First-principles data

| Crystal | Symmetry | Case | Theory | Remark | Result | measured |
|---|---|---|---|---|---|---|
| 8H-SiC | P63mc | +1% biaxial strain in the (0001) plane | BLYP | - | average volume per atom 11.0 Å^3/atom | unstrained SiC (8-layer polytype, P63mc): volume = 10.34 Å³/atom (diffraction) |
| WSeTe | - | isolated sheet, +2.4% equibiaxial in-plane strain | Stillinger-Weber (force field) | - | E(ε) − E(0) 14.90 meV per atom; mean in-plane 2D stress (positive = tensile) 2.793 N/m | - |
| ZrS2 | I-42d | - | AM05 | - | theoretical band-gap energy 1.91 eV | ZrS2 (phase not stated): band gap = 1.68 eV (indirect) |
| orthorhombic PtSi | Pnma | - | PBE | - | average volume per atom 15.4 Å^3/atom | volume = 14.79 Å³/atom (diffraction) |
| InBN2 | P3m1 | with the lattice vectors of GaBN2 | r2SCAN | - | lowest zone-centre optic mode frequency (negative when imaginary) 162.4 cm⁻¹ | - |
| ordered W0.5Mo0.5STe | P3m1 | (0001) in-plane biaxial strain of +4.5% | PET-OMat-S+D3(BJ) (machine-learned potential) | - | lowest zone-centre optic mode frequency (negative when imaginary) 25.42 cm⁻¹ | - |
| MoO3 | - | isolated sheet, +2% equibiaxial in-plane strain | PBE | - | electron affinity χ 6.41 eV | - |
| Ba2LaNbO6 | C2/m | (001) in-plane biaxial strain of -2% | PBEsol | doubtful | hole conductivity effective mass (directional harmonic mean) 2.857 m_e | - |
| ordered PtNi3Ge0.5Si3.5 | Pm | under 10 GPa | PBE | - | theoretical band-gap energy 0.00 eV | - |
| MgAu2SiS4 | - | isolated sheet | PBE | - | theoretical E_g^dir 1.957 eV | - |
| tetragonal Ru2Ge3 | - | - | SevenNet-0 (machine-learned potential) | - | average volume per atom 15.7 Å^3/atom | volume = 14.76 Å³/atom (diffraction) |
| LaYAl2O6 | Fm-3m | - | PW91 | - | CBM effective mass 0.51 m_e | - |
| ordered AlTe0.5Se0.5 | R3m | - | r²SCAN+rVV10 | doubtful | CBM effective mass 0.44 m_e | - |
| YSc | P-6m2 | uniaxial strain ε = +0.75% along [0001] | PBEsol | - | unit-cell edge length a 3.441 Å; cell length c 5.357 Å; theoretical density 4.047 g/cm³; mean distance to the closest neighbouring atom 3.335 Å; minimum distance from Sc to its nearest neighbors 3.335 Å; longest center-to-vertex distance in the Sc coordination polyhedron 3.441 Å | - |
| KLuS2 | R-3m | - | LDA | - | hole conductivity effective mass (directional harmonic mean) 0.475 m_e | - |
| ordered In0.5Ga0.5S | - | isolated sheet, with the lattice vectors of InGaSe2 | HSE06@PBE | doubtful | electron affinity χ 4.81 eV | - |
| ordered WS1.5Te0.5 | P3m1 | uniaxial strain ε = -3.6% along [1-100] | GLLB-SC | - | theoretical band-gap energy 0.99 eV | - |
| VRuSi | F-43m | - | PBEsol | - | lowest zone-centre optic mode frequency (negative when imaginary) 210.7 cm⁻¹ | - |
| ordered In0.625Al0.375N | C2/m | (010) in-plane biaxial strain of +0.5% | SevenNet-l3i5 (machine-learned potential) | - | E(ε) − E(0) 0.648 meV per atom; direction-averaged in-plane stress σ_ip (positive for tension) 1.822 GPa | - |
| ZrMoP2Cl2 | - | sheet | HSE06 | doubtful: this k-mesh is coarse for a metal | E_vac − E_F 5.16 eV | - |
| Ba2PCl | R-3m | +4.5% uniaxial strain along [1-100] | HSE06@PBE | - | theoretical band-gap energy 1.63 eV | - |
| Ga4N3P | P-43m | - | PBEsol | without LO-TO splitting | highest-frequency Γ mode without LO–TO splitting 553 cm⁻¹ | - |
| Ru3Pt | Imm2 | (001) in-plane biaxial strain of +0.75% | r2SCAN | - | average volume per atom 14.1 Å^3/atom | - |
| ordered AgTa0.5Nb0.5O3 | R3 | - | HSE06@PBE | - | theoretical band-gap energy 3.64 eV | - |